When NbSSe [P-6m2] (uniaxial strain ∥ [1-100]: +0.5%) is calculated with PBE+D3(BJ), the length of lattice vector a is 3.369 Å, the length of lattice vector c is 12.19 Å, the mass per unit volume is 5.671 g/cm³, the nearest-neighbor distance averaged over all atoms is 2.529 Å, the shortest S nearest-neighbour distance is 2.476 Å and the first-shell S bond distance (max.) is 2.480 Å.
When Ca3S2Se [P-6m2] is calculated with DFT-PBEsol, the min. optical phonon freq. at Γ (imag. as negative) is 105.1 cm⁻¹, the average electronic part of the relative permittivity is 5.458, the mean long-wavelength refractive index is 2.336 and the optical birefringence (extraordinary minus ordinary) is 0.061.
We ran PBE+U on K2NaCrF6 [Fm-3m] and found that its cell volume per atom is 15 Å³/atom. As measured, K2NaCrF6 (Fm-3m) has a volume of 14.17 Å³/atom (293 K, diffraction).
When Al4PAs2Sb [P3m1] is calculated with DFT-HSE06, the calculated smallest direct gap is 1.263 eV.
When V3WSi2Ge2 [Pm] (sheared by +1.5% between the [010] and [100] axes) is calculated with optB88-vdW, the electronic DOS in a window of about ±0.2 eV centered on the Fermi energy is 0.656 states/eV per atom, the E_strain is -0.015 meV/atom and the shear stress is 0.006 GPa.
When TiSiO4 [R-3m] (at 2 GPa) is calculated with DFT-PBE, the length of lattice vector a is 5.423 Å, the length of lattice vector c is 28.58 Å, the mass per unit volume is 1.916 g/cm³, the nearest-neighbor distance averaged over all atoms is 1.689 Å, the shortest Ti nearest-neighbour distance is 1.771 Å and the first-shell Ti bond distance (max.) is 1.821 Å.
We ran DFT-PBE on NbHfN2 [P4/mmm] (remark: doubtful) and found that its mean Fermi speed is 8.291 10⁵ m/s.
We ran TPSS on TiSnBa2O6 [P4/mmm] and found that its hole effective mass (harmonic mean over directions) is 1.299 mₑ.
When WSSe [R3m] is calculated with rev-vdW-DF2, the cell volume per atom is 19 Å³/atom.
We ran DFT-PBEsol on ScLaO3 [P3m1] (in the unit cell of LaLuO3) and found that its ε_s is 27. Measurements on unstrained ScLaO3 (Pnma) find a static permittivity of 30 (298 K).
When Al4PAs3 [R3m] (+3% biaxial strain in the (0001) plane) is calculated with DFT-PBEsol, the cell volume per atom is 23 Å³/atom.
When TiNbC2 [P4/mmm] is calculated with DFT-PBE, the electronic DOS in a window of about ±0.2 eV centered on the Fermi energy is 0.326 states/eV per atom, the mean Fermi speed is 6.319 10⁵ m/s, the direction-averaged Drude plasma frequency is 5.842 eV, the unscreened plasma energy in the basal plane is 5.792 eV, the ħω_p,c is 5.942 eV and the ρ_0λ averaged over transport directions is 9.679 10⁻¹⁶ Ω m².
When VRuSi [F-43m] is calculated with vdW-DF2, the electronic DOS in a window of about ±0.2 eV centered on the Fermi energy is 1.498 states/eV per atom and the mean Fermi speed is 2.284 10⁵ m/s.
We ran DFT (LDA) on Co6ZrGe6 [P6/mmm] (-0.8% isotropic strain within the (11-20) plane) and found that its ε_⊥ (normal to the (11-20) plane) is 0.564 %.
When Nb2CN [R-3m] (uniaxial strain ∥ [0001]: +1.6%) is calculated with PET-MAD-S 1.6 (machine-learned potential), the E_strain is 2.438 meV/atom and the σ (uniaxial, tension positive) is 4.320 GPa.
When CoBaF4 [Cmc21] ((001)-plane biaxial strain: +1%, cell clamped out of plane) is calculated with DFT-r2SCAN, the net spin moment is 0.5 μ_B/atom.
We ran r2SCAN+D3(BJ) on MoSiC2 [P63mc] (+2% isotropic strain within the (0001) plane) (remark: without LO-TO splitting) and found that its highest-frequency Γ mode without LO–TO splitting is 761 cm⁻¹.
When PbCdI4 [P3m1] (+3.6% biaxial strain in the (0001) plane, other dimensions held) is calculated with PBE+D3(BJ), the min. optical phonon freq. at Γ (imag. as negative) is 12.99 cm⁻¹.
We ran DFT-PBE on V2SeTe3 [P-3m1] and found that its electronic DOS in a window of about ±0.4 eV centered on the Fermi energy is 0.516 states/eV per atom, its spin polarization P close to the Fermi level is -19.19 % and its max. atomic spin moment m_s is 1.183 μB.
We ran SevenNet-l3i5 (machine-learned potential) on BiCuO3 [R-3c] and found that its G_Hill is 34.90 GPa, its VRH Young's modulus is 92.91 GPa, its second-order elastic constant C11 is 190.6 GPa, its second-order elastic constant C12 is 124.1 GPa, its second-order elastic constant C13 is 68.91 GPa and its second-order elastic constant C33 is 74.99 GPa.
When PbSi3C2Ge2 [P3m1] is calculated with rev-vdW-DF2, the mass per unit volume is 5.769 g/cm³, the nearest-neighbor distance averaged over all atoms is 2.165 Å, the length of lattice vector a is 3.190 Å, the length of lattice vector c is 15.05 Å and the average distance from the Pb site to its first coordination shell is 2.468 Å.
We ran WC on a sheet of WS2 (+3% uniaxial strain along a shortest lattice vector) and found that its ionisation energy is 5.7 eV.
When Cd4SSeTe2 [P3m1] (+1.5% isotropic strain within the (0001) plane) is calculated with DFT-r2SCAN, the length of lattice vector a is 4.514 Å, the length of lattice vector c is 14.32 Å, the mass per unit volume is 5.360 g/cm³, the nearest-neighbor distance averaged over all atoms is 2.690 Å, the shortest Se nearest-neighbour distance is 2.666 Å and the first-shell Se bond distance (max.) is 2.713 Å.
We ran PET-OMAD-S (machine-learned potential) on CaSrNCl [R3m] and found that its min. optical phonon freq. at Γ (imag. as negative) is 116.5 cm⁻¹.